Computed values

ordered Mg₀.₅Cd₀.₅S [R-3m] by PBE → me* 0.29 mₑ
barium zinc tungstate [Fm-3m] by WC → volume 13.3 Å³ per atom [experiment: volume = 13.37 Å³/atom (diffraction)]
ordered Si₀.₅Ge₀.₅ [Cm] by PET-OMAD-S (machine-learned potential) → formation energy from the elements 0.01 eV/atom
NiCuSn8 [C222] by SevenNet-l3i5 (machine-learned potential) (remark: without LO-TO splitting) → maximum zone-center phonon frequency (no LO-TO splitting) 134 cm^-1
ordered Mg₀.₅Cd₀.₅CaO₂ [P3m1] by PET-OMat-S (machine-learned potential) → incompressibility 93 GPa
Pb₂SiC [Pmm2], uniaxial strain ε = -2.4% along [001] by rev-vdW-DF2 → cell length a 3.180 angstrom, b 3.609 angstrom, cell parameter along the c axis 8.091 angstrom, mass per unit volume 8.128 g/cc, average nearest-neighbour interatomic distance 2.242 angstrom, minimum first-shell coordination distance d_min of Pb 2.423 angstrom
SnPbBr4 [P2/m], +3.6% shear strain between [010] and [001] by rev-vdW-DF2 → me* 0.39 mₑ
Au4Pb2P3Sb [Cm], -2% uniaxial strain along [100] by PBE → DOS within ~0.2 eV of EF 0.345 states/eV per atom
PdNi₃Ge₄ [Pm] by PBE (remark: doubtful: it includes the strain energy of another functional's geometry) → formation energy from the elements -0.28 eV/atom
Ga2AsBi [P-4m2], -2.25% biaxial strain in the (110) plane by PBE+D3(BJ) → frequency of the lowest Γ-point optical mode (negative values denote imaginary frequencies) 34.46 cm^-1
ordered Cd₀.₅Hg₀.₅Se [P-4m2] by PBEsol → volume 28.6 Å³ per atom
BSb, sheet by r²SCAN → ionization energy 4.66 eV
Si4Ge2CSn [P3m1], P3m1 order with 8% unlike pairs by GFN1-xTB (tight binding) → DOS within ~0.4 eV of EF 0.207 states/eV per atom, total energy minus that of the P3m1 configuration in which 31% of pairs are unlike -104.9 meV per atom
tetragonal bismuth oxychloride [P4/nmm] by LDA → hole effective mass (harmonic mean over directions) 1.138 mₑ
Ag3Ga3Sn2 [Pmm2] by PET-OMAD-S (machine-learned potential) (remark: without LO-TO splitting) → maximum zone-center phonon frequency (no LO-TO splitting) 165 cm^-1
Cr3Ru3P2 [Pm] by PET-OMat-S (machine-learned potential) → volume 12.8 Å³ per atom
ordered Mg₀.₅Cd₀.₅SnO₃ [R3] by PET-MAD-S 1.6 (machine-learned potential) (remark: without LO-TO splitting) → maximum zone-center phonon frequency (no LO-TO splitting) 638 cm^-1
ordered InSe₀.₅S₀.₅ [P-6m2] by PBE+D3(BJ) → elastic stiffness coefficient c13 12.84 GPa, elastic stiffness coefficient c33 37.55 GPa, elastic stiffness coefficient c44 9.16 GPa, ν_VRH 0.275
lanthanum oxide [P-3m1], biaxially strained by -1.2% in the (10-10) plane by r²SCAN+D4 → ΔE vs. the undeformed cell 1.901 meV per atom, average in-plane normal stress (+ tensile, − compressive) -1.577 GPa
ScTeCl, sheet, +3% biaxial strain in its plane by r²SCAN → frequency of the lowest Γ-point optical mode (negative values denote imaginary frequencies) 116.7 cm^-1
GdFe6Sn6 [P6/mmm] by PBE+U → volume 17.7 Å³ per atom
orthorhombic lanthanum tantalate, +3% [100]/[010] shear strain by r²SCAN → ΔE vs. the undeformed cell 2.203 meV per atom, τ_shear 1.737 GPa
AgAlCl2Br2 [Cm] by PBEsol+D3(BJ) → calculated Eg^dir 2.436 eV
Bi2RuFeO6 [Pmm2], +1% biaxial strain in the (100) plane, other dimensions held by rev-vdW-DF2 (remark: doubtful) → total magnetic moment per atom 0.33 μB per atom